Simulation summary

compound & space group & case & theory & linewidth of each of the two Ce(III) emission sub-bands at room temperature [meV] \\
\hline
orthorhombic LaLuO3 & - & - & a calculation of Ce³⁺'s light (r2SCAN+U ΔSCF and a learned potential's force constants) & 304 \\
Na2Ca3Cl8 & R-3m & - & a calculation of Ce³⁺'s light (PBEsol ΔSCF and a learned potential's force constants) & 157 \\
Ca4MgAl2Si3O14 & P1 & site: Ca1 & a calculation of Ce³⁺'s light (r2SCAN+U ΔSCF and a learned potential's force constants) & 254 \\